DFT results

When PdS₂ (palladium disulfide) [C2/c] is calculated with r²SCAN+rVV10, the compression modulus is 67 GPa.
When IrInNa₂S₄ [R3̄m] is calculated with DFT (r2SCAN), the compression modulus is 66 GPa.
When PbSe₂ (lead diselenide) [I4/mcm] is calculated with r²SCAN+rVV10, the compression modulus is 54 GPa.
We ran DFT (r2SCAN) on Na5Ca3Pd [P-62m] and found that its compression modulus is 13 GPa.
When Ta₂Bi₄PbO₁₁Te [Ima2] is calculated with DFT (r2SCAN), the compression modulus is 66 GPa.
We ran r²SCAN+rVV10 on RuLa₃ON₄ [I4/mcm] and found that its compression modulus is 143 GPa.
When Be₃Ni [Immm] is calculated with DFT (r2SCAN), the compression modulus is 162 GPa.
We ran DFT (r2SCAN) on Mn₂MgCaO₄ [Pc] and found that its compression modulus is 109 GPa.
When Ca3Al2Ge3O12 [C2] is calculated with DFT (r2SCAN), the compression modulus is 119 GPa.
We ran DFT (PBEsol) on Al₃Ga₂Zn [P3̄m1] and found that its compression modulus is 73 GPa.
We ran DFT (r2SCAN) on VCuF₅ [C2/c] and found that its compression modulus is 50 GPa.
In experiments on LaNiO3 (R-3c), the bulk modulus is 188 GPa (powder, room-temperature measurement). We ran DFT (PBEsol) on LaNiO3 [R-3c] and found that its compression modulus is 190 GPa.
When Mo₆BaO₁₂ [R3̄] is calculated with DFT (r2SCAN), the compression modulus is 110 GPa.
When SnCa₂GeO₆ [R3] is calculated with DFT (r2SCAN), the compression modulus is 147 GPa.
We ran DFT (r2SCAN) on BiCeNTe₂ [P4/nmm] and found that its compression modulus is 45 GPa.
When Al₅RhB₆O₁₈ [P3̄] is calculated with DFT (r2SCAN), the compression modulus is 227 GPa.
We ran r²SCAN+rVV10 on AlZnAsTe [R3m] and found that its compression modulus is 64 GPa.
When Sn₂CaSrO₆ [R3̄] is calculated with DFT (r2SCAN), the compression modulus is 129 GPa.
When SnTe₃O₈ [Ia3̄] is calculated with DFT (r2SCAN), the compression modulus is 33 GPa.
In the lab, Ga2Mo2C (P63/mmc) shows a bulk modulus of 139 GPa (synchrotron X-ray diffraction in a diamond anvil cell). When Ga₂Mo₂C [P6₃/mmc] is calculated with DFT (r2SCAN), the compression modulus is 166 GPa.
We ran r²SCAN+U on VCrGaO₄Br [C2/m] and found that its compression modulus is 92 GPa.
When NaN₅ (sodium pentazolate) [C2/c] is calculated with r²SCAN+rVV10, the compression modulus is 21 GPa.
When ZnSiAs₂ (zinc silicon diarsenide) [P4̄2c] is calculated with r²SCAN+rVV10, the compression modulus is 80 GPa.
When ErHgGa [P63mc] is calculated with DFT (r2SCAN), the compression modulus is 84 GPa.